{"compound": "molybdenum mononitride (MoN)", "space_group": "P6₃mc, No. 186", "method": "PBEsol", "volume [Å³/atom]": 11.5}
{"compound": "CaCuOS", "space_group": "Pmmm, No. 47", "method": "CHGNet 0.3.0 (machine-learned potential)", "remark": "doubtful: it relaxed to a cell whose proportions differ from the given one's by over 8%", "volume [Å³/atom]": 17.0}
{"compound": "Ru3Ir2Co", "space_group": "P-3m1", "system": "+0.75% uniaxial strain along [0001]", "method": "PET-OMat-S (machine-learned potential)", "volume [Å³/atom]": 13.7}
{"compound": "InGa3O6", "space_group": "R32", "method": "GFN1-xTB (tight binding)", "volume [Å³/atom]": 11.0}
{"compound": "SrCaHf₂O₆", "space_group": "P4/mmm, No. 123", "method": "MACE-MPA-0 (machine-learned potential)", "volume [Å³/atom]": 14.0}
{"compound": "PtNi3SnSi", "space_group": "P3m1", "method": "SevenNet-l3i5 (machine-learned potential)", "volume [Å³/atom]": 13.7}
{"compound": "Si3GeSn2", "space_group": "Imm2", "system": "+2% uniaxial strain along [010]", "method": "PBE", "volume [Å³/atom]": 26.2}
{"compound": "SbTaSe₄", "space_group": "P-6m2, No. 187", "system": "biaxial ε∥ = -3%, (0001) plane", "method": "rev-vdW-DF2", "volume [Å³/atom]": 23.7}
{"compound": "CsCl-type MgPd", "space_group": "Pm-3m", "method": "r2SCAN", "volume [Å³/atom]": 15.8, "measured": "volume = 15.78 Å³/atom (diffraction)"}
{"compound": "β-indium monoselenide", "system": "initially P63/mmc", "method": "PBE+D3(BJ)", "volume [Å³/atom]": 29.5}
{"compound": "SnPtS₂Se₂", "space_group": "P2/m, No. 10", "method": "LDA", "volume [Å³/atom]": 21.2}
{"compound": "Li2TaNbS6", "space_group": "R3", "method": "PET-MAD-S 1.6 (machine-learned potential)", "volume [Å³/atom]": 19.1}
{"compound": "FeCoPtNi", "space_group": "Pmmm, No. 47", "system": "-0.75% uniaxial strain parallel to [010]", "method": "MACE-MPA-0 (machine-learned potential)", "volume [Å³/atom]": 12.6}
{"compound": "O3-sodium chromite", "space_group": "R-3m, No. 166", "method": "PBE", "volume [Å³/atom]": 10.6}
{"compound": "CdSmPd", "space_group": "P-62m", "method": "SevenNet-0 (machine-learned potential)", "volume [Å³/atom]": 23.0}
{"compound": "TiMoAl₆", "space_group": "P4/mmm, No. 123", "system": "biaxial ε∥ = -1.2%, (001) plane", "method": "EAM (force field)", "remark": "doubtful: it relaxed to a cell whose proportions differ from the given one's by over 8%", "volume [Å³/atom]": 16.9}
{"compound": "La₂Fe₂Zn₃Bi", "space_group": "Cmcm, No. 63", "method": "PBE", "volume [Å³/atom]": 21.5}
{"compound": "V2S5", "space_group": "Cmmm", "method": "PET-OMat-S (machine-learned potential)", "volume [Å³/atom]": 22.0}
{"compound": "Be₂Zn₂STe₃", "space_group": "Cm, No. 8", "system": "biaxial ε∥ = +2%, (001) plane", "method": "PBEsol", "volume [Å³/atom]": 23.2}
{"compound": "Ba₂SrTi₃O₉", "space_group": "P-3m1, No. 164", "system": "-2% uniaxial strain parallel to [11-20]", "method": "rigid-ion Morse (force field)", "volume [Å³/atom]": 12.5}
{"compound": "SnSi₃C₂Ge₂", "space_group": "Pm, No. 6", "method": "r2SCAN", "volume [Å³/atom]": 16.6}
{"compound": "CoMgCr₄O₈", "space_group": "F-43m, No. 216", "method": "rigid-ion Morse (force field)", "remark": "not the ground state", "volume [Å³/atom]": 10.5}
{"compound": "InGaAl₂Se₆", "space_group": "R3, No. 146", "method": "PBEsol", "volume [Å³/atom]": 21.8}
{"compound": "NbTiO₄", "space_group": "Cmmm, No. 65", "method": "r2SCAN", "volume [Å³/atom]": 11.1}